## wurtzite mercuric telluride
MACE-MPA-0 (machine-learned potential) results
elastic constant C44: 11.32 GPa
Poisson's ratio (Hill average): 0.333
longitudinal speed of sound in a polycrystal: 2.678 km/s
transverse speed of sound in a polycrystal: 1.340 km/s
elastic Debye temperature: 134.2 K
observed: HgTe (F-43m): Poisson's ratio = 0.344 (isotropic average of measured elastic constants), longitudinal speed of sound = 2.76 km/s (298 K), Debye temperature = 147.5 K (calorimetric, limit T to 0 K)

## tetragonal Cd2Ni3Co3N2 (space group P4mm, tetragonal)
LDA results
remark: doubtful: it includes the strain energy of another functional's geometry
formation energy: -0.22 eV/atom

## InBiSe2Te, 2D form
revPBE+D3 results
remark: doubtful
electron affinity: 4.75 eV

## cubic HgSr (space group Pm-3m, cubic)
PET-OMAD-S (machine-learned potential) results
bulk modulus: 31 GPa

## cubic BZO, -1.5% biaxial strain parallel to (001)
GGA-PBE results
volume: 14.9 Å³/atom
observed: unstrained BaZrO3 (Pm-3m): volume = 14.73 Å³/atom (diffraction)

## orthorhombic BiLiPCl (space group Pmn2_1, orthorhombic)
PET-MAD-S 1.6 (machine-learned potential) results
volume: 24.1 Å³/atom

## trigonal AuYOS (space group P3m1, trigonal)
GGA-PBEsol results
remark: doubtful: the gap is so narrow that the bands may be inverted
electron effective mass: 0.22 m_e

## orthorhombic Bi4AuPdSb4 (space group C222, orthorhombic)
GGA-PBEsol results
density of states within about 0.2 eV of the Fermi level: 0.537 states/eV per atom

## tetragonal cuprous aluminate (CuAlO2) (space group I-42d, tetragonal)
rSCAN results
remark: doubtful: it includes the strain energy of another functional's geometry
formation energy: -2.15 eV/atom

## rhombohedral Pt2CsSe3 (space group R-3m, rhombohedral)
HSE06@PBE results
theoretical band gap: 1.71 eV

## Li2BiAsSnS6 (space group P3)
GGA-PBE results
hole mass (harmonic mean over directions): 1.111 m_e

## beta-silicon nitride, P63 starting geometry
GFN1-xTB (tight binding) results
volume: 11.3 Å³/atom
observed: volume = 10.39 Å³/atom (150 K, diffraction)